First-principles data

We ran r2SCAN meta-GGA on MnNb$_{3}$ (Cmmm) (remark: without LO-TO splitting) and found that its highest-frequency Γ mode without LO–TO splitting is 241 cm^-1.

We ran GGA-PBEsol on ZrPbSc$_{2}$O$_{6}$ (R3) (remark: without LO-TO splitting) and found that its highest-frequency Γ mode without LO–TO splitting is 659 cm^-1.

When Co2RhNi3Mg6 (Immm) (+2% biaxial strain in the (001) plane) is calculated with GGA-PBEsol, the mean atomic volume is 14.0 A^3/atom.

Experimentally, SnO (P4/nmm) has a band gap of 0.7 eV (indirect, optical absorption). We ran HISS on tin monoxide (P6$_{3}$mc) and found that its calculated bandgap energy is 1.41 eV.

When ScNaTe2 (R-3m) is measured, the band gap is 1.2 eV (powder, optical absorption). When ScNaTe2 (P-421m) is calculated with DD-r²SCANH, the calculated bandgap energy is 1.46 eV.

When HfIrGa (F-43m) is calculated with GGA-PBEsol, the calculated bandgap energy is 0.00 eV.

We ran WC on AlB$_{7}$P$_{8}$ (P3m1) (remark: doubtful: it includes the strain energy of another functional's geometry) and found that its ΔH$_{mix}$ relative to BP (P63mc) and AlP (P63mc) is 143.9 meV/atom.

We ran GGA-PBEsol on InLi$_{2}$RbBr$_{5}$Cl (P1) (at a pressure of 4 GPa) and found that its static ε$_{r}$ is 6.6.

We ran r2SCAN meta-GGA on GeTiO$_{4}$ (Cc) (+2% (100) biaxial strain) (remark: doubtful: the cells may differ in a second way, such as a distortion that only some of them made, so their differences needn't come from the stated change) and found that its calculated bandgap energy is 4.76 eV.

When Zn$_{3}$Cd$_{2}$S$_{3}$Se$_{2}$ (R3m) is calculated with Stillinger-Weber (force field) (remark: without LO-TO splitting), the highest-frequency Γ mode without LO–TO splitting is 446 cm^-1.

We ran r²SCAN+rVV10+SOC on MoCo2 (Cmcm) (at 5 GPa) and found that its mean atomic volume is 11.5 A^3/atom.

We ran HSE06 hybrid DFT on MnCaCs$_{2}$Br$_{6}$ (P$\bar{3}$m1) (remark: without LO-TO splitting) and found that its highest-frequency Γ mode without LO–TO splitting is 250 cm^-1.

We ran r2SCAN meta-GGA on Rb2CuF5 (P4/mmm) (remark: not the ground state; without LO-TO splitting) and found that its highest-frequency Γ mode without LO–TO splitting is 503 cm^-1.

We ran r2SCAN meta-GGA on Ca$_{4}$TeSeF$_{4}$ (Cmmm) and found that its lowest zone-center optical phonon frequency (negative if imaginary) is 79.33 cm^-1.

When unstrained GeO2 (P42/mnm) is measured, the static permittivity is 14.5 (single crystal, in the basal plane, infrared reflectance). We ran GGA-PBEsol on hexagonal germania (under +6.75% shear between [1$\bar{1}$00] and [11$\bar{2}$0]) and found that its static ε$_{r}$ is 6.4.

We ran Stillinger-Weber (force field) on Zn$_{3}$CdSe$_{4}$ (P$\bar{4}$m2) (-0.75% (110) biaxial strain) and found that its mean atomic volume is 23.7 A^3/atom.